We ran PBEsol on In6GaAlN8 (No. 156) ([0001] axis strained uniaxially by -3%) and found that its theoretical E_g is 0.42 eV.
We ran PBE0@PBE on ordered Na0.5Li0.5C (No. 15) and found that its theoretical E_g is 5.47 eV.
When α-Si3N4 (No. 159) ([0001] axis strained uniaxially by -1.5%) is calculated with HSE06@PBE, the theoretical E_g is 5.94 eV. Experimentally, unstrained Si3N4 (P31c) has an optical gap of 5.6 eV (powder, diffuse reflectance edge).
We ran r2SCAN on beta′-MoO3 (P21/c) (-1% biaxial strain in the (001) plane) and found that its theoretical E_g is 2.06 eV. Measurements on unstrained MoO3 (α, orthorhombic, Pnma) find an optical gap of 3.1 eV (powder, 298 K, approximate, UV-Vis diffuse reflectance).